BiInS3 (space group P21/m), -1.6% biaxial strain in the (010) plane; DFT (r2SCAN); low-frequency dielectric constant: 33
monoclinic Sc$_{2}$AsPSe$_{8}$ (space group C2); HSE06+D3(BJ); theoretical E$_{g}$: 1.1 eV
rhombohedral Cd$_{6}$MgSe$_{3}$Te$_{4}$ (space group R3m); DFT (r2SCAN) (remark: without LO-TO splitting); ω$_{max}$(Γ): 304 cm-1
In3AlAs3Sb (space group Pmm2); DFT (r2SCAN) (remark: without LO-TO splitting); ω$_{max}$(Γ): 336 cm-1
monoclinic Hf$_{5}$Al$_{2}$ (space group C2/m), 6 GPa; DFT (r2SCAN); mean atomic volume: 19 Å^3/atom
rhombohedral ZnMn$_{4}$S$_{2}$Te$_{3}$ (space group R3m); PET-OMat-S (machine-learned potential); E$_{form}$: -0.3 eV atom⁻¹
tetragonal HfTi$_{3}$P$_{2}$ (space group I4mm); hybrid DFT (HSE06); B$_{0}$: 167 GPa
tetragonal TiIrRuGe (space group I-4m2); PET-OMat-S (machine-learned potential); lowest optical phonon frequency at Γ (imaginary shown as negative): 107.4 cm-1
Rb2CuAuO4 (space group Amm2); MACE-MPA-0+D3(BJ) (machine-learned potential); E$_{form}$: -1.0 eV atom⁻¹
monoclinic Au$_{4}$SnSiBi$_{4}$ (space group Pm), (001) in-plane biaxial strain of +1.5%; OFR2; density of states within about 0.2 eV of the Fermi energy: 0.472 states/eV per atom
NaGaAs (space group C2/m); hybrid DFT (HSE06); theoretical E$_{g}$^dir: 0.947 eV
rhombohedral Cu$_{2}$SnCl$_{6}$ (space group R3), (0001) in-plane biaxial strain of -3%; RS-DDH; theoretical E$_{g}$: 2.6 eV
monoclinic LaGa$_{2}$AlSb$_{4}$ (space group C2/m), lattice fixed to that of InGa$_{2}$AlSb$_{4}$; DFT (LDA); density of states within about 0.2 eV of the Fermi energy: 0.495 states/eV per atom
triclinic Si$_{3}$GeTe$_{4}$I$_{4}$ (space group P1), (010) in-plane biaxial strain of -1.5%; rVV10; mean atomic volume: 35 Å^3/atom
monoclinic CoC$_{2}$N$_{2}$S$_{2}$ (space group C2/m), 2 GPa; hybrid DFT (HSE06); theoretical E$_{g}$: 2.6 eV [observed: CoC2N2S2 (C2/m) at ambient pressure: band gap = 3.2 eV (powder, diffuse reflectance)]
monoclinic BaP$_{3}$ (space group C2/m); hybrid DFT (HSE06); theoretical E$_{g}$: 1.2 eV
monoclinic InScGaB$_{2}$N$_{5}$ (space group Cm); RPA@r²SCAN; E$_{form}$: -0.6 eV atom⁻¹
rhombohedral NiGeSb (space group R-3m), lattice fixed to that of NiSnSb; HISS+SOC; density of states within about 0.2 eV of the Fermi energy: 0.457 states/eV per atom
cotunnite (PbCl2) (space group Pnma), at 4 GPa; DFT (r2SCAN) (remark: without LO-TO splitting); ω$_{max}$(Γ): 242 cm-1
rhombohedral Pb$_{2}$Hg$_{2}$S$_{3}$Se (space group R-3m); r²SCAN+rVV10; density of states within about 0.2 eV of the Fermi energy: 0.056 states/eV per atom
L21 MnPd$_{2}$In, 10 GPa; TPSS; density of states within about 0.2 eV of the Fermi energy: 0.455 states/eV per atom; average band velocity magnitude at E$_{F}$: 7.128 10⁵ m/s; spin polarisation near the Fermi level: -22.15 %; largest local magnetic moment (spin contribution): 3.819 μB [observed: MnPd2In (Fm-3m) at ambient pressure: ordered moment = 4.3 μB (powder, for Mn, neutron diffraction)]
cubic LaCu$_{4}$Pd (space group F-43m); hybrid DFT (HSE06); B$_{0}$: 100 GPa
RuPtGa2 (space group P4/mmm); r²SCAN+rVV10; density of states within about 0.2 eV of the Fermi energy: 0.250 states/eV per atom; average band velocity magnitude at E$_{F}$: 6.084 10⁵ m/s
rhombohedral Mg$_{3}$AlGaSe$_{6}$ (space group R3m), uniaxially strained by +3% along [1-100], zero transverse strain; PET-OMAD-S+D3(BJ) (machine-learned potential); strain-induced change in total energy: 4.615 meV/atom; uniaxial stress σ (positive in tension): 2.087 GPa